First-principles data

compound  symmetry  case  method  remark  result  experiment
ordered GaP₀.₈As₀.₂  Imm2  -  optB88-vdW  -  electron band mass 0.07 m0  -
ordered In₀.₅Ga₀.₅P  P4/mmm  -  LAK  doubtful: it includes the strain energy of another functional's geometry  formation energy 0.34 eV/atom  -
Sc2InN3  P-3m1  -  DFT-PBE  -  calculated minimum direct energy gap 2.125 eV  -
Br₅Cl₅Cs₂Sn₄  Cm  -  DFT-PBEsol  doubtful: it includes the strain energy of another functional's geometry  formation energy -1.25 eV/atom  -
Sn2GeSi  Pmm2  -  SevenNet-0 (machine-learned potential)  doubtful: it relaxed to a cell whose proportions differ from the given one's by over 8%  lowest Γ-point phonon frequency excluding acoustic modes (imaginary reported as negative) 69.44 cm⁻¹  -
Sr2SiCO6  R32  +3% biaxial strain in the (0001) plane, other dimensions held  AM05  -  calculated electronic band gap 3.09 eV  -
cubic perovskite CsCaBr3  Pm-3m  -  DFT-PBEsol  -  volume per atom 35.9 Å3/atom  -
GeHfO₃  Amm2  -  DFT-PBE  -  hole effective mass mh* harmonically averaged over directions 0.848 m0  -
CsCl-type RuSi  Pm-3m  -1% uniaxial strain along [110]  PET-MAD-S 1.6 (machine-learned potential)  -  volume per atom 12.3 Å3/atom  -
BaCaV2O6  P-6m2  -  DFT-r2SCAN  -  largest local spin magnetic moment μ_spin 0.069 μ_B  -
zinc-blende HgS  -  -  PET-OMat-S (machine-learned potential)  -  volume per atom 27.0 Å3/atom  volume 25.05 Å³/atom (diffraction)
Co3Au  Pm-3m  +4.5% uniaxial strain along [111], other dimensions held  EAM (force field)  -  ΔE vs. the undeformed cell 20.60 meV per atom; uniaxial stress (tension positive) 11.20 GPa  -
Sr2ZnMoO6  Fm-3m  -  DFT-PBE  -  lattice parameter a 8.018 angstrom; theoretical density 5.574 g/cm^3; average distance from each atom to its closest neighbor 2.122 angstrom; minimum distance from O to its nearest neighbors 1.923 angstrom; first-shell O bond distance (max.) 2.086 angstrom  -
CrSeO4  C2/c  -  SevenNet-l3i5 (machine-learned potential)  -  bulk modulus 14 GPa  -
Cd4S3Se  P3m1  at 4 GPa  HSE06@PBE  -  calculated minimum direct energy gap 1.718 eV  -
Co₃Ni₂Pd₅  P3m1  at 7.5 GPa  DFT-PBE  -  net magnetization 0.84 μ_B/atom  -
Hf₂NbO₈Ti  Cmm2  -  DFT-r2SCAN  -  volume per atom 11.8 Å3/atom  -
wurtzite GaN  P63mc  +2% biaxial strain in the (0001) plane  GW (G₀W₀@PBEsol)  -  calculated electronic band gap 2.83 eV  unstrained GaN (2H, P63mc): band gap 3.4 eV
Ba2InSbTe5  Cmc21  -  HSE06@PBE  -  calculated electronic band gap 1.05 eV  -
CuNaSc₂Te₄  P4/mmm  -  PET-OMAD-S (machine-learned potential)  -  volume per atom 24.7 Å3/atom  -
Fe3NiB2  Fmm2  +3.38% shear strain between [001] and [100]  AM05  -  near-Fermi-level density of states (DOS, window half-width ≈ 0.2 eV) 0.739 states/eV per atom; spin polarisation in the vicinity of the Fermi level -18.40 %; largest local spin magnetic moment μ_spin 1.994 μ_B  -
AlN₈ScY₆  C2/m  -  DFT-PBEsol  -  formation energy -1.74 eV/atom  -
ordered GaP₀.₅As₀.₅  P3m1  P3m1 order with 17% unlike pairs  DFT (LDA)  -  formation energy -0.34 eV/atom  -
Cd₂Hg₃S₈Zn₃  P3m1  -  PET-OMAD-S (machine-learned potential)  -  formation energy -0.51 eV/atom  -